Computed values

In experiments on FeCl3 (R-3), the ordered moment is 4.3 μB (for Fe, 4.2 K, neutron diffraction). When FeCl3 in P1 is calculated with rVV10, the maximum site-projected spin moment is 3.566 Bohr magnetons.

We ran r²SCAN on RhAl2 in P-62m, no. 189 and found that its density of states within about 0.2 eV of the Fermi energy is 0.263 states/eV per atom.

We ran r2SCAN+rVV10 on a substitutional rhodium impurity at the iridium site (RhIr) in Y4IrIn in F-43m, no. 216 (on 1 of 4 sublattice sites) and found that its density of states within about 0.4 eV of the Fermi energy is 0.754 states/eV per atom.

We ran HSE on the (110) facet of Ti4CoZn3 in P4/mmm, no. 123 (t_film = 6.4 Å) and found that its calculated electronic band gap is 0.0 eV.

When a neutral platinum vacancy defect (VPt) (site 3 of 4) in YZr2Pt9 in P4/mmm, no. 123 (24-atom supercell) is calculated with vdW-DF3-opt1, the density of states within about 0.4 eV of the Fermi energy is 0.372 states/eV per atom.

We ran r2SCAN+D4+SOC on the (110) facet of AgZn2Ga in P4/mmm, no. 123 (t_film = 9.6 Å) (remark: doubtful) and found that its WF is 4.3 eV.

We ran HSE on TaNbNi2Si2 in Pmn21, no. 31 and found that its vt (polycrystal) is 3.213 km/s and its Debye characteristic temperature from elastic data is 452.4 K.

We ran r2SCAN+D3(BJ) on the neutral cesium self-interstitial (Cs_i) in Cs2TaOCl5 in I4mm, no. 107 (36-atom supercell) and found that its calculated largest energy gap near the Fermi level is 3.157 eV and its calculated E_LUMO − E_HOMO is 0.000 eV.

We ran r²SCAN on a neutral Mn vacancy in BaYMn4P4 in P4/mmm (40-atom cell) (remark: doubtful) and found that its mean radial shift ⟨Δr⟩ of the defect's first neighbours (negative if inward) is 0.005 Å and its largest atomic shift in the host crystal is 0.088 Å.

We ran HSE12s on the (100) facet of Y2Rh2Zn in C2/c, no. 15 (t_film = 14.3 Å) (remark: doubtful: it includes the strain energy of another functional's geometry) and found that its surface energy per unit area is 1.3 J/m^2.

We ran GGA-PBEsol on a neutral Y-on-Ag antisite in Y5Pt2Ag in I4/mcm (32-atom cell, from the pure elements) (remark: doubtful: it relaxed to a cell whose proportions differ from the given one's by over 8%) and found that its defect formation enthalpy ΔHf is 1.6 eV.

When the (100) facet of CrMnSb2O8 in Cmmm, no. 65 (t_film = 9.6 Å) is calculated with GGA-PBEsol (remark: not the ground state; doubtful: this method may have relaxed the cell to another structure than the given one), the WF is 5.6 eV.